r2SCAN meta-GGA run on TlCu3S2 (C2/m) (remark: without LO-TO splitting) finished: maximum zone-center phonon frequency (no LO-TO splitting) = 328 cm-1
DFT (PBEsol) run on Ga2AlN3 (P31m) (remark: without LO-TO splitting) finished: maximum zone-center phonon frequency (no LO-TO splitting) = 696 cm-1
DFT (PBEsol) run on B1 N1 (No. 216), -0.5% biaxial strain in the (111) plane (remark: without LO-TO splitting) finished: maximum zone-center phonon frequency (no LO-TO splitting) = 1064 cm-1 [experiment: unstrained B1 N1 (zinc blende (cubic), F-43m): highest zone-centre phonon 1056 cm⁻¹ (Raman scattering)]
r2SCAN meta-GGA run on Hg2 Sn1 Te4 Zn1 (No. 25) (remark: without LO-TO splitting) finished: maximum zone-center phonon frequency (no LO-TO splitting) = 194 cm-1
DFT-LDA run on C1 Co1 N2 (No. 194), -3% biaxial strain in the (0001) plane (remark: without LO-TO splitting) finished: maximum zone-center phonon frequency (no LO-TO splitting) = 1963 cm-1
DFT (PBEsol) run on Ca1 Ga2 Ge1 Pd1 (No. 107) (remark: without LO-TO splitting) finished: maximum zone-center phonon frequency (no LO-TO splitting) = 232 cm-1
r2SCAN meta-GGA run on Al2 Se5 (No. 87), -2% uniaxial strain along [100] (remark: without LO-TO splitting) finished: maximum zone-center phonon frequency (no LO-TO splitting) = 414 cm-1
DFT (PBEsol) run on Zr2InN (R-3m) (remark: without LO-TO splitting) finished: maximum zone-center phonon frequency (no LO-TO splitting) = 528 cm-1